Computed values

Crystal & Symmetry & Functional & V/N [Å³ per atom] & experiment \\
\hline
Co2Mn & Cmmm & DFT (r2SCAN) & 11.6 & - \\
Ag2F9K2 & Cm & DFT (r2SCAN) & 16.2 & - \\
ilmenite-type NaNbO3 & R-3 & r2SCANh & 12.7 & volume 12.83 Å³/atom (diffraction) \\
MnNiO6Sc2 & P21/c & r2SCAN+U & 9.9 & - \\
CuFe2NaSe4 & Cm & DFT (r2SCAN) & 24.6 & - \\
Li2MnSeTe & I212121 & DFT (r2SCAN) & 23.5 & - \\
Cs2GdI6Li & P63mc & DFT (PBE) & 51.3 & - \\
Li2P2Zr & P-3m1 & DFT (r2SCAN) & 17.1 & - \\
Co3Mn & P63/mmc & DFT (r2SCAN) & 11.5 & - \\
Ra2LuBiO6 & Fm-3m & r2SCAN+rVV10 & 15.9 & - \\
CuLaS3Sn & Cmcm & DFT (r2SCAN) & 22.5 & - \\
H4LiNi3 & Pm-3n & DFT (r2SCAN) & 6.7 & - \\
I2La & P63/mmc & r2SCAN+rVV10 & 40.5 & I2La (I4/mmm): volume 35.81 Å³/atom (diffraction) \\
F7KMo2 & C2 & r2SCAN+U & 15.9 & - \\
Cs3Sb & Pm-3m & DFT (PBE) & 110.3 & - \\
chalcopyrite AgSe2Tl & - & hybrid DFT (HSE06) & 29.3 & AgSe2Tl (P-31m): volume 28.01 Å³/atom (diffraction) \\